DFT results

Pd6S (#163); r2SCAN; electronic DOS at the Fermi energy: 0.57 per eV per atom
Co8PrP5 (#59); r2SCAN; electronic DOS at the Fermi energy: 0.42 per eV per atom
AcPbO2F (#11); r2SCAN; r²SCAN energy gap without spin-orbit interaction: 2.99 eV
Np2CrCs2S6 (#12); r²SCAN+rVV10; mean Bader charge on cesium atoms: 0.81 e; mean Bader charge on chromium atoms: 1.42 e; mean Bader charge on neptunium atoms: 1.96 e; mean Bader charge on sulfur atoms: -1.16 e
FeB (#63); r²SCAN + SOC; magnetic anisotropy energy density: 0.66 MJ/m³; E_MAE: 0.066 meV per magnetic atom; anisotropy field: 1.2 T; magnetic hardness parameter √(K/(μ₀M_s²)): 0.65; theoretical (BH)_max: 385 kJ/m³; spin magnetization: 1.39 T [experiment: FeB (FeB type, Pnma): saturation moment per atom = 0.56 μB (bulk magnetic measurements); FeB (Pnma): magnetic anisotropy constant = 0.4 MJ/m³ (an effective constant for the orthorhombic crystal, at room temperature)]
Ru5Nb2TaB2 (#127); r2SCAN; (ρλ)_max (worst transport axis): 96.0 ×10⁻¹⁶ Ω m²
MgIn2SnO6 (R3); r2SCAN; ab-plane effective electron mass: 0.25 m_0; conduction-band effective mass along c: 0.26 m_0
Ga2CuIr4Sc (#123); r2SCAN; imaginary part of the interband dielectric function at 3 eV: 19; imaginary part of the interband dielectric function at 5 eV: 13
CdC10N2H8I2 (Cmmm); r²SCAN+rVV10 (remark: elastically unstable); volumetric mass density: 2.73 g/cc
Sn3AuSr2 (#69); r2SCAN; V/N: 30.7 A^3/atom
U3Rb4Si4O17 (#12); r²SCAN+U; E above hull: 11 meV/atom; volumetric mass density: 4.92 g/cc
D03 Fe3Ge; r2SCAN; Fe 3d electron count per atom (filled states): 6.8; barycentre of the filled part of the Fe 3d band referenced to the Fermi energy: -2.55 eV; Ge 4s electron count per atom (filled states): 1.4; barycentre of the filled part of the Ge 4s band referenced to the Fermi energy: -10.19 eV; Ge 4p electron count per atom (filled states): 3.3; barycentre of the filled part of the Ge 4p band referenced to the Fermi energy: -4.70 eV